{"formula": "Nb", "sg": "Fddd", "case": "+0.75% biaxial strain in the (010) plane", "xc": "r²SCAN", "mean density of states in a window of roughly ±0.2 eV centred on EF [states/eV per atom]": 1.081, "average band velocity magnitude at EF [10⁵ m/s]": 5.650, "E_strained − E_unstrained [meV/atom]": 1.041, "average in-plane stress (tensile positive) [GPa]": 1.337}
{"formula": "Zr-Ir-In compound ZrIr₂In", "sg": "Pmmm", "xc": "PBEsol", "mean atomic volume [Å^3/atom]": 16.9}
{"formula": "LaNiPdAs₂ (lanthanum nickel palladium arsenide)", "sg": "I4̄m2", "case": "+1% biaxial strain in the (110) plane", "xc": "HSE06", "wavenumber of the lowest-lying optical phonon at the Brillouin zone centre (negative if imaginary) [1/cm]": 36.16}
{"formula": "barium titanium sulfide (BaTiS₃)", "sg": "C2/m", "measured": "BaTiS3 (P63/mmc): bulk modulus 55.4 GPa (powder, synchrotron XRD in a diamond anvil cell)", "xc": "PET-OMAD-S (machine-learned potential)", "bulk elastic modulus [GPa]": 45}
{"formula": "Nb6CN5", "sg": "Amm2", "xc": "PBEsol", "resistivity ρ at 300 K [uOhm cm]": 19.8}
{"formula": "CaCo₂SiSb", "sg": "Fmm2", "xc": "HISS", "mean density of states in a window of roughly ±0.4 eV centred on EF [states/eV per atom]": 0.203}
{"formula": "Fe-Co compound FeCo", "sg": "Amm2", "measured": "FeCo (ordered CsCl type, Pm-3m): saturation moment per atom 2.5 μB (298 K, atomically ordered, approximate value)", "xc": "HSE06", "remark": "doubtful: it relaxed to a cell whose proportions differ from the given one's by over 8%", "net magnetization [μB per atom]": 2.53}
{"formula": "LaLuAg₂Cu₂Zn₆", "sg": "Imm2", "case": "+1.6% biaxial strain in the (010) plane", "xc": "HSE06", "mean density of states in a window of roughly ±0.4 eV centred on EF [states/eV per atom]": 0.417, "E_strained − E_unstrained [meV/atom]": 3.745, "average in-plane stress (tensile positive) [GPa]": 1.975}
{"formula": "312 MAX phase Ti₃C₂Ge", "measured": "resistivity 26 μΩ cm (295 K), resistivity 28 μΩ cm (312 MAX phase, 300 K)", "xc": "PBEsol", "phonon contribution to the basal-plane electrical resistivity at 300 K [uOhm cm]": 13.87, "phonon-induced electrical resistivity in the c direction at 300 K [uOhm cm]": 19.26, "λ": 0.245, "electronic mean free path ℓ at 300 K [nm]": 11.08}
{"formula": "mercury(II) metavanadate (HgV₂O₆)", "sg": "C2/m", "xc": "PET-OMat-S (machine-learned potential)", "remark": "without LO-TO splitting", "highest optical phonon frequency at Γ [1/cm]": 945}
{"formula": "Li2TiF6", "sg": "P-31m", "measured": "Li2TiF6 (P42/mnm): volume 10.64 Å³/atom (diffraction)", "xc": "LAK", "mean atomic volume [Å^3/atom]": 10.0}
{"formula": "Sr₂Sb₂O₂S₃", "sg": "C2/m", "case": "+1.2% biaxial strain in the (001) plane", "xc": "r²SCAN", "mean atomic volume [Å^3/atom]": 22.4}
{"formula": "CsAuSe₃ (cesium gold selenide)", "sg": "C2/c", "case": "+3.6% shear strain between [001] and [010]", "xc": "r²SCAN", "wavenumber of the lowest-lying optical phonon at the Brillouin zone centre (negative if imaginary) [1/cm]": 15.71}
{"formula": "Ag₂InAlTe₂Se₂", "sg": "P1", "xc": "PBEsol", "mean atomic volume [Å^3/atom]": 28.4}
{"formula": "LaIrSb2", "sg": "P4/nmm", "xc": "PBEsol", "wavenumber of the lowest-lying optical phonon at the Brillouin zone centre (negative if imaginary) [1/cm]": 60.38}
{"formula": "MgAu2SiTe4", "sg": "I-42m", "xc": "optB88-vdW", "heat of formation [eV atom⁻¹]": -0.07}
{"formula": "gallium niobate (GaNbO₄)", "sg": "I4̄", "xc": "r²SCAN", "calculated Eg^dir [eV]": 5.634}
{"formula": "La₂PdCuGe₂ (lanthanum palladium copper germanide)", "sg": "P6̄m2", "case": "+2.4% uniaxial strain along [1-100], other dimensions held", "xc": "r²SCAN", "wavenumber of the lowest-lying optical phonon at the Brillouin zone centre (negative if imaginary) [1/cm]": 41.04}
{"formula": "HfAu4Al", "sg": "Cmmm", "xc": "HSE03", "mean density of states in a window of roughly ±0.2 eV centred on EF [states/eV per atom]": 0.133}
{"formula": "NaAgFeBr₄ (sodium silver iron bromide)", "sg": "P2/m", "xc": "WC", "mean density of states in a window of roughly ±0.4 eV centred on EF [states/eV per atom]": 0.447, "spin polarization around the Fermi energy [%]": -99.97, "largest single-site spin moment (m_max) [μ_B]": 3.383}
{"formula": "InGeTe₃", "sg": "R3̄", "xc": "HSE06+D3(BJ)", "heat of formation [eV atom⁻¹]": -0.24}
{"formula": "TiW₂Nb₃C₃ (titanium tungsten niobium carbide)", "sg": "R3", "xc": "r²SCAN", "mean density of states in a window of roughly ±0.2 eV centred on EF [states/eV per atom]": 0.418}
{"formula": "Cr₃VCN", "sg": "Imm2", "xc": "PBEsol", "bulk elastic modulus [GPa]": 226}
{"formula": "Sr-Zn compound Sr₃Zn", "sg": "P4/mmm", "xc": "PBEsol", "resistivity ρ at 300 K [uOhm cm]": 27.4}
{"formula": "Cd₂SiS₄", "sg": "I4̄2m", "case": "+2% uniaxial strain along [100]", "xc": "r²SCAN", "remark": "without LO-TO splitting", "highest optical phonon frequency at Γ [1/cm]": 530}
{"formula": "cadmium metastannate (CdSnO₃)", "sg": "P2₁/m", "case": "-1.5% uniaxial strain along [010]", "xc": "MACE-MPA-0 (machine-learned potential)", "E_strained − E_unstrained [meV/atom]": 1.606, "uniaxial stress (tension positive) [GPa]": -2.229}
{"formula": "Rb₂InBiBr₄Cl₂", "sg": "P1", "xc": "PBEsol", "mean atomic volume [Å^3/atom]": 37.1}
{"formula": "stannite copper cadmium germanium selenide", "sg": "I4̄2m", "case": "-1.2% biaxial strain in the (001) plane", "xc": "r2SCAN+rVV10", "mean atomic volume [Å^3/atom]": 22.6}
{"formula": "CdGa₂SnAs₄ (cadmium gallium tin arsenide)", "sg": "I4̄2m", "xc": "PBEsol", "mean atomic volume [Å^3/atom]": 25.2}
{"formula": "Mg₃Zn₃S₂Se₄", "sg": "Cm", "xc": "r²SCAN", "wavenumber of the lowest-lying optical phonon at the Brillouin zone centre (negative if imaginary) [1/cm]": 54.04, "average high-frequency dielectric constant": 4.982, "directionally averaged long-wavelength refractive index": 2.232}
{"formula": "Sr-Y-Al compound SrYAl₄", "sg": "F4̄3m", "xc": "r²SCAN", "heat of formation [eV atom⁻¹]": -0.40}
{"formula": "WCo2Al3", "sg": "P4/mmm", "xc": "PET-OMAD-S (machine-learned potential)", "bulk elastic modulus [GPa]": 187}